Q: What does RPBE give for CoNiAl2(110) (P4/mmm, #123) (4.0 Å film)?
A: The WF is 4.62 eV.

Task: estimate the DFT-LDA result for CaSnTe2 (P4/mmm, #123).
Answer: incompressibility 49 GPa

Q: What does GGA-PBE give for P substituting for As in NiAsSe (P213) (1 in 8)?
A: The a-axis length is 5.861 Å, the ⟨dNN⟩ (dopant site, 4-fold coordination) is 2.344 Å and the relative change in volume per atom is -0.937 %.

Q: What does DFT-LDA give for the (11-20) surface of HgSnN2 (P3m1) (7.1 Å film)?
A: The calculated electronic band gap is 0.20 eV.

Q: What does GGA-PBEsol give for a neutral missing C atom (next to 4 Hf and 2 Zr) in Hf5ZrC6 (C2/m, #12) (24-atom cell)?
A: The D(E) averaged from about 0.4 eV below to about 0.4 eV above EF is 0.208 states/eV per atom.

Q: What does HSE06 hybrid DFT give for the (100) surface of ZrTiO4 (Pmma) (9.7 Å film)?
A: The calculated electronic band gap is 3.79 eV.
When bulk ZrTiO4 (alloy, Pbcn) is measured, the band gap is 3.65 eV (diffuse reflectance at room temperature).

Q: What does PBEsol+D3(BJ) give for an isolated sheet of ordered Al0.5In0.25Ga0.25Te0.25Se0.75?
A: The calculated width of the largest electronic gap close to EF is 1.821 eV and the calculated HOMO-LUMO energy gap ΔEHL is 1.821 eV.

Q: What does PBE+D3(BJ) give for an isolated sheet of rhombohedral MoS2 (2 layers)?
A: The cleavage energy is 0.55 J/m^2.

Task: estimate the GGA-PBEsol result for a neutral missing Ge atom (6-fold site) in γ-Ge3N4 (Fd-3m, #227) (28-atom cell, N-rich) (remark: doubtful).
Answer: energy of formation 7.38 eV

Task: estimate the GGA-PBEsol result for RuNi2Si6(001) (Immm, #71) (11.6 Å film).
Answer: specific surface energy 1.86 J/m^2

Task: estimate the r2SCAN meta-GGA result for GaAl3SbAs3 (Amm2).
Answer: me* 0.09 mₑ

Task: estimate the SevenNet-l3i5 (machine-learned potential) result for the (001) surface plane of stishovite (SiO2) (5.4 Å film).
Answer: specific surface energy 0.70 J/m^2
In experiments on SiO2 (phase not stated), the mean surface energy is 0.307 J/m² (silica).

Task: estimate the GGA-PBE result for ordered W0.5Mo0.5 (P4/mmm, #123).
Answer: D(E) averaged from about 0.2 eV below to about 0.2 eV above EF 0.545 states/eV per atom

Q: What does GGA-PBEsol give for Na2CdSnTe4 (I-42m, #121)?
A: The elastic tensor component C33 is 59.46 GPa, the elastic tensor component C44 is 9.27 GPa and the Poisson's ratio (Hill) is 0.372.

Q: What does DFT-LDA give for a sheet of TaMoSe4 (Cm) (1 layer) (remark: doubtful: it includes the strain energy of another functional's geometry)?
A: The ΔEf is -0.66 eV atom⁻¹.

Q: What does DFT-LDA give for NiAgIn3(11-20) (P3m1, #156) (7.0 Å film)?
A: The D(E) averaged from about 0.2 eV below to about 0.2 eV above EF is 0.482 states/eV per atom.

Task: estimate the PET-MAD-S 1.6+D3(BJ) (machine-learned potential) result for ordered Cd0.5Hg0.5S(100) (Pmn21, #31) (4.2 Å film).
Answer: specific surface energy 0.39 J/m^2

Q: What does r2SCAN+D3(BJ) give for an isolated sheet of ZrSnS4 (P2/m, #10) (2 layers)?
A: The cleavage energy is 0.31 J/m^2.

Task: estimate the GGA-PBEsol result for the (010) surface of Ge5Si (Imm2) (6.0 Å film, hydrogen-capped).
Answer: film thickness t between the outermost non-hydrogen atom centers 3.902 Å and shortest distance between non-H atoms 2.391 Å

Task: estimate the SCAN result for substitutional As on the P site (site 1 of 2) in Ga2AlN2P (Cm, #8) (1 in 6) (remark: doubtful: it includes the strain energy of another functional's geometry).
Answer: substitution energy 0.74 eV

Task: estimate the MACE-MPA-0 (machine-learned potential) result for a neutral missing Si atom (next to 2 Hf, 2 Si and 4 Ti) in ordered Hf0.5Ti0.5Si2 (P-1, #2) (36-atom cell, from the pure elements).
Answer: energy of formation 0.95 eV

Q: What does GGA-PBE give for epsilon-Au3In(100) (4.7 Å film) (remark: doubtful: the k-mesh, or the interpolation on it, may be too coarse)?
A: The D(E) averaged from about 0.2 eV below to about 0.2 eV above EF is 0.315 states/eV per atom.

Q: What does GGA-PBEsol give for Ag2CO3(001) (P21/m, #11) (14.8 Å film)?
A: The mean NN distance is 1.568 Å, the film thickness measured between the outermost atomic centers is 13.73 Å and the shortest interatomic distance is 1.276 Å.

Task: estimate the WC result for Tl6TeO6 (R-3, #148).
Answer: calculated electronic band gap 1.45 eV